crystal; symmetry; case; expt.; theory; remark; result
Be3CdTe4; Cm; -; -; r²SCAN; -; volume 25.7 Å³ per atom
TiSnPtS6; P3m1; +3.6% shear deformation between [1-100] and [11-20]; -; r2SCAN+D3(BJ); without LO-TO splitting; highest-frequency Γ mode without LO–TO splitting 381 cm-1
Cu2CdSnSSe3; Cm; under uniaxial strain of +3% in the [010] direction, other dimensions fixed; -; GGA-PBEsol; -; lowest optical phonon frequency at Γ (imaginary shown as negative) 51.34 cm-1
WTaTiC3; P-6; -; -; r2SCAN+SOC; -; calculated band-gap energy 0.00 eV
Hf2TiMnAl3; P6mm; -; -; SCAN+rVV10; doubtful; total magnetic moment per atom 0.30 Bohr magnetons per atom
rock salt BaTe; Fm-3m; ε_biax = +0.75% in the (001) plane; unstrained BaTe (Fm-3m): volume 42.62 Å³/atom (diffraction); WC; -; volume 42.7 Å³ per atom
RbTlS; P3m1; -; -; SCAN+rVV10; -; calculated band-gap energy 1.75 eV
chalcopyrite AgGaS2; I-42d; -; formation enthalpy -302.8 kJ/mol (298 K, EMF); BEEF-vdW; -; formation energy -0.57 eV per atom
MgS2; Pa-3; -; -; r²SCAN; -; bulk modulus 68 GPa
BaAuO2; P63/mmc; +3.38% shear strain between [0001] and [11-20]; -; MACE-MPA-0 (machine-learned potential); -; "strain energy 0.612 meV/atom; shearing stress (τ) 0.238 GPa"
ilmenite LiNbO3; -; ε_biax = -1% in the (11-20) plane; unstrained LiNbO3 (R-3): highest zone-centre phonon 738 cm⁻¹ (powder, Raman scattering); HSE; without LO-TO splitting; highest-frequency Γ mode without LO–TO splitting 812 cm-1
NbZn2Ga; P4/mmm; -; -; PBEsol+DMFT; -; "largest screened d-shell local moment in the paramagnetic phase 0.000 μ_B; max. instantaneous d moment 1.724 μ_B; quasiparticle mass enhancement factor m*/mb 1.083"
SrSbAsO6; P312; on the lattice of BaSbAsO6; -; DD-PBE0; -; calculated smallest valence-to-conduction band gap at the same k-point 6.157 eV
cubic antiperovskite Sr3GeO; Pm-3m; -; -; rev-vdW-DF2; -; lowest optical phonon frequency at Γ (imaginary shown as negative) 69.73 cm-1
KO2Cl; Cmcm; -; volume 18.07 Å³/atom (293 K, diffraction); r²SCAN; -; volume 17.8 Å³ per atom
Sc5Nb2O12; C2/m; -; -; GGA-PBEsol; without LO-TO splitting; highest-frequency Γ mode without LO–TO splitting 774 cm-1
MgTiAg4; Cmmm; -; -; GAM; -; volume 18.6 Å³ per atom
SrMg2P2; P-3m1; -; -; B3LYP; -; calculated smallest valence-to-conduction band gap at the same k-point 3.410 eV
MgCuAl; I4mm; -; -; SCAN; -; volume 15.5 Å³ per atom
1T-PdSe2; -; -; PdSe2 (Pbca): volume 21.20 Å³/atom (diffraction); BEEF-vdW; -; volume 21.3 Å³ per atom
HRhS2; Pmn2_1; -; -; PET-OMAD-S+D3(BJ) (machine-learned potential); -; bulk modulus 55 GPa
Pb2ZnSeTe2; I-4m2; -; -; HSE; -; average electron effective mass 0.51 m_0
Hf2Ti3Mn; R-3m; -; -; MACE-MPA-0 (machine-learned potential); -; lowest optical phonon frequency at Γ (imaginary shown as negative) 73.12 cm-1
CaSn2Te3; P-3m1; -; -; MS0; -; formation energy -0.70 eV per atom